Computed values

| crystal | symmetry | system | functional | remark | result | expt. |
|---|---|---|---|---|---|---|
| Pb2TiSnO6 (lead titanium tin oxide) | Pmm2 | +0.75% isotropic strain within the (001) plane | SevenNet-l3i5 (machine-learned potential) | - | average volume per atom 14 Å³/atom | - |
| Mg2Cd3ZnTe6 (magnesium cadmium zinc telluride) | C222 | uniaxial strain ε = +1% along [100] | PET-OMAD-S (machine-learned potential) | - | average volume per atom 33 Å³/atom | - |
| MgAl2ZrO6 | R32 | - | PET-OMat-S (machine-learned potential) | - | average volume per atom 10 Å³/atom | - |
| Sc2Se3 | R-3m | - | DFT-LDA | - | softest optical mode frequency at q = 0 (negative if unstable) 69.10 1/cm | - |
| TaWSi2C4 | P3m1 | - | GGA-PBE | - | theoretical bandgap energy 0.0 eV | - |
| LiOH | R3m | uniaxial strain ε = -1.5% along [0001] | r²SCAN | - | average volume per atom 8 Å³/atom | unstrained LiOH (P4/nmm): volume 9.08 Å³/atom (diffraction) |
| KSc3VP4 | P-43m | -1.2% biaxial strain in the (001) plane | PET-OMat-S (machine-learned potential) | - | strain energy 1.436 meV atom⁻¹; average in-plane stress (tensile positive) -0.721 GPa | - |
| Lu4Bi3P (lutetium bismuth phosphide) | Pm-3m | lattice parameters set to Lu4Sb3P values | GGA-PBEsol | doubtful | polycrystalline shear modulus in the Voigt-Reuss-Hill approximation 49.14 GPa; Young's modulus (Voigt–Reuss–Hill average) 123.7 GPa; elastic stiffness c11 215.7 GPa; elastic stiffness c12 19.94 GPa; elastic stiffness c44 29.78 GPa; Hill-averaged Poisson ratio 0.258 | - |
| VW intermetallic | I4_1/amd | -1.5% isotropic strain within the (001) plane | GGA-PBEsol | - | average DOS within approximately ±0.2 eV of the Fermi level 0.867 states/eV per atom; strain energy 7.663 meV atom⁻¹; average in-plane stress (tensile positive) -6.070 GPa | - |
| WMoO6 (tungsten molybdenum oxide) | P2_1 | uniaxial strain ε = +3% along [100] | HSE06@PBE | - | theoretical bandgap energy 2.8 eV | - |
| ZnO (zinc oxide) | - | two-dimensional structure | GGA-PBEsol | - | electron affinity 3.9 eV | - |
| Li3Ag3Sn2 | R3m | +1% uniaxial strain along [1-100] | DFT-LDA | - | average DOS within approximately ±0.2 eV of the Fermi level 0.256 states/eV per atom | - |
| Al4PSb3 | Pmm2 | - | MACE-MPA-0+D3(BJ) (machine-learned potential) | without LO-TO splitting | highest phonon wavenumber at q = 0 (without LO–TO splitting) 386 1/cm | - |
| Sc3GaAl2N6 (scandium gallium aluminum nitride) | Cm | sheared by +3.38% between the [100] and [001] axes | GGA-PBEsol | - | theoretical bandgap energy 2.5 eV | - |
| InGa3Al2N6 | P3m1 | -2.4% biaxial strain in the (0001) plane | WC | - | theoretical bandgap energy 0.8 eV | - |
| In2GaAlO6 (indium gallium aluminum oxide) | P-6m2 | -0.75% isotropic strain within the (0001) plane | GW (G₀W₀@PBE) | - | theoretical lowest direct band-gap energy E_dir 3.872 eV | - |
| HfMo intermetallic | P-6m2 | - | GGA-PBEsol | - | average volume per atom 18 Å³/atom | - |
| SrAl2ZrO6 | P4/mmm | at 2 GPa | r²SCAN+D3(BJ) | - | average volume per atom 10 Å³/atom | - |
| TiCu intermetallic | P4/nmm | -1.5% isotropic strain within the (001) plane | PET-MAD-S 1.6 (machine-learned potential) | - | strain energy 3.603 meV atom⁻¹; average in-plane stress (tensile positive) -2.665 GPa | - |
| HfZr intermetallic | Cmmm | under 3 GPa pressure | GGA-PBE | - | average volume per atom 22 Å³/atom | - |
| MoPtS4 (molybdenum platinum sulfide) | - | two-dimensional structure | WC | - | WF 5.4 eV | - |
| WMoP3Bi | Cm | - | GGA-PBEsol | - | average DOS within approximately ±0.2 eV of the Fermi level 0.201 states/eV per atom | - |
| Ti3Pt3Ge2Si | P3m1 | +0.5% isotropic strain within the (0001) plane | GGA-PBE | - | strain energy 0.799 meV atom⁻¹; average in-plane stress (tensile positive) 1.444 GPa | - |
| MgZnHf2O6 (magnesium zinc hafnium oxide) | R3 | - | GGA-PBE | doubtful: it includes the strain energy of another functional's geometry | heat of formation -2.9 eV/atom | - |